Ni3Zn3Sn2 [#25], uniaxially strained by +2% along [001] by MACE-MPA-0 (machine-learned potential) -> strain energy 0.794 meV atom⁻¹, uniaxial tensile stress (negative in compression) 0.768 GPa
Ga2AlSb3 [#156] by GGA-PBE -> G_VRH 27.61 GPa, VRH Young's modulus 68.63 GPa, C11 85.11 GPa, C12 26.34 GPa, C13 20.93 GPa, C33 93.74 GPa
ordered Hf0.5Zr0.5O2 [#59], biaxial ε_∥ = +1.6%, (001) plane by GGA-PBE -> longest O–neighbour distance in the first coordination sphere 2.092 Å, strain perpendicular to the (001) plane -0.597 %
BiSbS3 [#26] by GGA-PBE -> cell volume per atom 26.5 Å³/atom
FePTe3, 2D slab, in-plane uniaxial ε = +4%, ⊥ shortest lattice translation by WC (remark: doubtful) -> work function 4.72 eV
NaAgLi2H8N4 [#5], uniaxially strained by +1.2% along [001] by GGA-PBEsol -> m_e* 0.56 m_e
BiTe2 [#12] by r²SCAN+D3(BJ) -> computed band gap 0.52 eV
WMoSe2Te2 [P3m1], at 4.5 GPa by PET-OMat-S+D3(BJ) (machine-learned potential) -> cell volume per atom 20.6 Å³/atom
Cu4TiS4 [I-42m], at 20 GPa by GGA-PBEsol -> cell length a 5.109 Å, c 9.928 Å, ρ 5.514 g/cm³, nearest-neighbor distance averaged over all atoms 2.154 Å, shortest S–neighbor distance in the first coordination shell 2.124 Å, longest S–neighbour distance in the first coordination sphere 2.221 Å
PbCaF4 [#166] by GGA-PBEsol -> static ε_r 15.4
TaMo2C3 [#187] by SevenNet-l3i5 (machine-learned potential) -> formation energy -0.18 eV/atom
Nb3GeO8 [P4/mmm] by r²SCAN -> cell volume per atom 10.4 Å³/atom
beta-copper(II) diphosphate, biaxial ε_∥ = -0.5%, (100) plane by PBE+U+D3(BJ) (remark: not the ground state) -> computed band gap 1.69 eV
Sc4HfZrO10 [#38], biaxial ε_∥ = -0.5%, (001) plane by MACE-MPA-0+D3(BJ) (machine-learned potential) -> cell volume per atom 13.5 Å³/atom
SrCaC2O6 [#26], biaxial ε_∥ = +0.75%, (001) plane by GGA-PBE -> cell volume per atom 12.9 Å³/atom; vs lab value: unstrained SrCaC2O6 (Pmc21): volume = 12.24 Å³/atom (diffraction)
alpha-cristobalite silicon(IV) oxide [#92], at a pressure of 6 GPa by PET-OMat-S (machine-learned potential) -> cell volume per atom 12.0 Å³/atom; vs lab value: SiO2 (P41212) at ambient pressure: volume = 14.36 Å³/atom (301 K, diffraction)
BiSbSe3, 2D slab, strained +1.2% along both in-plane axes by PET-MAD-S 1.6+D3(BJ) (machine-learned potential) -> strain energy 1.909 meV atom⁻¹, average in-plane stress (tensile positive) 0.863 N/m
niobium(III) nitride [#225], at a pressure of 9 GPa by GGA-PBE -> DOS at the Fermi level 0.468 states/eV per atom, mean Fermi speed 8.516 10⁵ m/s, G_VRH 146.9 GPa, VRH Young's modulus 386.4 GPa, C11 748.1 GPa, C12 148.8 GPa; vs lab value: NbN (Fm-3m) at ambient pressure: shear modulus = 165 GPa (Voigt average of elastic constants measured by neutron scattering), Young's modulus = 400 GPa (sound velocity), C11 = 608 GPa (295 K, neutron scattering), C12 = 134 GPa (295 K, neutron scattering)
NbAg [#65] by PBE+rVV10L -> density of states within about 0.2 eV of the Fermi energy 0.778 states/eV per atom, mean Fermi speed 5.266 10⁵ m/s
Si2CGe [#156], biaxial ε_∥ = +0.5%, (0001) plane by DFT-LDA -> density of states within about 0.4 eV of the Fermi energy 0.178 states/eV per atom
post-perovskite gallium sesquioxide by GGA-PBEsol -> ΔE (vs. R-3c phase) 246.2 meV atom⁻¹
β-FeB [Pnma], +1.6% biaxial strain in the (001) plane, other dimensions held by r²SCAN -> net magnetization 0.97 μB per atom; vs lab value: FeB (Pnma): net moment = 0.55 μB/atom (from magnetic isotherms, on a polycrystal)
Na3Li3CdBr8 [C2/m], +0.75% biaxial strain in the (100) plane by GGA-PBEsol -> cell length a 11.40 Å, unit-cell parameter b 11.48 Å, c 8.034 Å, ρ 3.741 g/cm³, nearest-neighbor distance averaged over all atoms 2.804 Å, shortest Li–neighbor distance in the first coordination shell 2.760 Å
Cd4As2Se [#187] by GGA-PBEsol -> formation energy -0.09 eV/atom